DFT results

At the WC level, the (10-10) surface of ZrCsBr3 [P63/mmc, no. 194] (film thickness 13.8 Å) shows an E_vac − E_F of 2.47 eV.
At the DFT-PBEsol level, the (001) surface of rock-salt GaN [Fm-3m] (6.3 Å film) shows an E_vac − E_F of 4.70 eV. As measured, GaN (P63mc) has a work function of 4.1 eV.
At the DFT-PBEsol level, a neutral Y vacancy (site 3 of 3) in Y3GaAlN5 [Cm] (30-atom cell) (remark: doubtful: the moment doesn't fit the electron count, so bands are partly filled on this k-mesh) shows a computed largest energy gap near the Fermi level of 1.559 eV and a computed highest occupied to lowest unoccupied eigenvalue gap of 0.000 eV.
According to SevenNet-0 (machine-learned potential), a neutral Al-on-Ga antisite in AlGa2N3 [Imm2, no. 44] (relative to the pure elements, supercell of 30 atoms) has an E_form of -1.87 eV.
At the HSE06@PBE level, 2H-cadmium iodide shows a computed band gap E_g of 3.13 eV. In the lab, it shows a band gap of 3.48 eV (an indirect gap, at 77 K, by optical absorption, on a single crystal).
According to MS2, the (110) surface of LiGaSe2 [I-42d] (10.4 Å film) (remark: doubtful: it includes the strain energy of another functional's geometry) has a surface energy per unit area of 0.46 J/m2.
According to DFT-PBEsol, a substitutional Si impurity at the P site in tuite (Ca3P2O8) (12.5% Si-doped) has a unit-cell edge length a of 5.255 Å, a c-axis lattice parameter of 18.58 Å, an avg. dopant–NN distance (4 neighbors) of 1.632 Å and a relative change in mean atomic volume of 0.698 %.
At the DFT-PBE level, the (1 0 0) surface of AlGa2In2As5 [Imm2, no. 44] (film thickness 8.2 Å) (remark: doubtful: it includes the strain energy of another functional's geometry) shows a surface energy per unit area of 0.52 J/m2.